DFT results

crystal & symmetry & system & functional & remark & result & measured \\
\hline
Hg3BiClI2 & Pm & - & HSE & - & formation enthalpy -0.37 eV per atom & - \\
RbMgP3O6 & R3 & - & GGA-PBEsol & - & static dielectric constant 6.4 & - \\
Cu2GeSe2Te & Imm2 & - & r²SCAN & without LO-TO splitting & highest optical phonon frequency at Γ 263 cm^-1 & - \\
Ag1 Ga1 Sc1 & P-6m2 & uniaxial ε_[1-100] = +1.5%, ε$_{⊥}$ = 0 & HSE & - & minimum optical phonon frequency ω$_{min}$ at the Γ point (imaginary modes negative) 92.95 cm^-1 & - \\
Mn1 O3 Pt1 & R-3 & - & HSE & doubtful: it includes the strain energy of another functional's geometry & formation enthalpy -1.09 eV per atom & - \\
Al1 As2 Bi2 Ga3 & Cmm2 & - & r2SCAN+rVV10 & - & DOS near E$_{F}$ (about ±0.2 eV) 0.016 states/eV per atom & - \\
Au2 Ta3 & I4/mmm & - & EAM (force field) & doubtful: it relaxed to a cell whose proportions differ from the given one's by over 8% & volume 18.2 A^3/atom & - \\
rock-salt BaO & Fm-3m & - & DFT-LDA & - & volume 20.1 A^3/atom & - \\
TlMgZnBO3Br2 & R3 & - & HSE & - & calculated band gap E$_{g}$ 4.40 eV & - \\
Cd2 Mg1 S6 Zn3 & P3m1 & - & DFT-LDA & - & directionally averaged hole effective mass (harmonic mean) 0.511 m₀ & - \\
TiSiO4 & I-4 & +3% biaxial strain in the (001) plane & MACE-MPA-0 (machine-learned potential) & - & E$_{strained}$ − E$_{unstrained}$ 1.864 meV atom⁻¹; direction-averaged in-plane stress σ$_{ip}$ (positive for tension) 0.467 GPa & - \\
Ba2 La4 O7 S1 & R3m & - & PET-OMAD-S+D3(BJ) (machine-learned potential) & - & volume 20.3 A^3/atom & - \\
CdI2-type SiS$_{2}$ & P-3m1 & uniaxial strain ∥ [11-20]: +2.25% & optB88-vdW & without LO-TO splitting & highest optical phonon frequency at Γ 542 cm^-1 & unstrained SiS2 (bulk chain structure of edge-sharing tetrahedra, Ibam): highest zone-centre phonon 630 cm⁻¹ (Raman) \\
Zn1 Zr5 & P-62m & - & MACE-MPA-0 (machine-learned potential) & - & elastic stiffness constant C$_{44}$ 39.52 GPa; ν (Hill average) 0.343; longitudinal wave velocity of the polycrystalline aggregate 4.535 km/s; shear sound speed (polycrystalline) 2.218 km/s; θ$_{D}$ from the mean sound velocity 265.6 K & - \\
N2 Ru1 W1 & P3m1 & - & PET-MAD-S 1.6 (machine-learned potential) & doubtful: it relaxed to a cell whose proportions differ from the given one's by over 8% & bulk modulus B$_{0}$ 268 GPa & - \\
Ga1 In1 Te2 & P3m1 & under biaxial strain of +1.2% in the (0001) plane & HSE06+D3(BJ) & - & volume 31.6 A^3/atom & - \\